We ran HSE06@PBE on a two-dimensional structure of Bi2Te2Se (R-3m, no. 166) (2 ML) and found that its computed band-gap energy is 0.75 eV. In the lab, bulk Bi2Te2Se (tetradymite, rhombohedral, R-3m) shows a band gap of 0.26 eV (powder, 300 K, diffuse reflectance FT-IR).
When HfSSe (P3m1) is calculated with DFT (r2SCAN), the computed maximum gap around the Fermi energy is 0.522 eV and the computed gap between the highest occupied and lowest unoccupied levels is 0.522 eV.